crystal & symmetry & system & functional & V/N [Å3/atom] & experimental value \\
\hline
CuIn5S4Se4 & Cmm2 & under uniaxial strain of -4.5% in the [010] direction & DFT-PBE & 26.8 & - \\
SbNbO4 & Pnna & - & MACE-MPA-0 (machine-learned potential) & 14.6 & SbNbO4 (Pna21): volume 13.47 Å³/atom (diffraction) \\
MgHg3Zn4S8 & Pm & under uniaxial strain of +1.5% in the [100] direction & SevenNet-0 (machine-learned potential) & 23.1 & - \\
Ba3LaTa3O12 & R3m & - & SevenNet-0 (machine-learned potential) & 14.4 & - \\
LiCuClBr & R3m & - & DFT-PBE & 22.4 & - \\
MgHgZn2O4 & P3m1 & - & DFT-PBE & 13.6 & - \\
TiAg & Pm-3m & - & DFT-PBEsol & 16.9 & TiAg (P4/mmm): volume 17.17 Å³/atom (diffraction) \\
Mo2SSe2Te & P3m1 & biaxially strained by -0.75% in the (0001) plane & PET-MAD-S 1.6+D3(BJ) (machine-learned potential) & 20.8 & - \\
ZrTiSi2 & Pmm2 & at p = 15 GPa & DFT-PBE & 14.8 & - \\
BaCaTi2O6 & P4/mmm & under uniaxial strain of +1% in the [110] direction & rVV10 & 12.5 & - \\
high quartz (SiO2) & - & under uniaxial strain of +0.5% in the [0001] direction & PET-OMat-S (machine-learned potential) & 14.0 & unstrained SiO2 (P6222): volume 13.23 Å³/atom (diffraction) \\
Au4Zn & R-3m & biaxially strained by +1.2% in the (0001) plane & DFT-PBE & 17.5 & - \\
InAl4P5 & R3m & -1% uniaxial strain along [0001] & SevenNet-l3i5 (machine-learned potential) & 21.7 & - \\
BaGa2ZrO6 & P4/mmm & - & PET-OMat-S (machine-learned potential) & 11.8 & - \\
Sc2In3AlN6 & Pmmm & - & DFT (r2SCAN) & 11.6 & - \\
MgFBr & P63/mmc & - & DFT (r2SCAN) & 22.9 & - \\